Calculated properties

When InSbSe3 (R3m, #160) is calculated with DFT (r2SCAN) (remark: doubtful: it includes the strain energy of another functional's geometry), the formation energy is -0.46 eV per atom.
When Cu10ScSr (P6/mmm, #191) (-1.5% uniaxial strain parallel to [0001]) is calculated with DFT (PBE), the mean atomic volume is 15.2 Å³ per atom.
We ran DFT (PBEsol) on Ni (Fm-3m) (+1.5% biaxial strain in the (111) plane) (remark: doubtful) and found that its magnetic moment per atom is 0.61 μB/atom. Experimentally, unstrained Ni (fcc, Fm-3m) has a saturation moment per atom of 0.604 μB (0 K).
When FeNi (Fmmm, #69) (+2% axial strain along [100] at fixed cross-section) is calculated with DFT (PBEsol), the N(E) within ~0.2 eV of EF is 0.920 states/eV per atom, the spin polarisation in the vicinity of the Fermi level is -56.66 %, the max. atomic spin moment ms is 2.612 μB, the strain energy is 4.743 meV per atom and the σ (uniaxial, tension positive) is 6.667 GPa. In the lab, unstrained FeNi (alloy, Fm-3m) shows an ordered moment of 2.6 μB (for Fe, neutron diffuse scattering).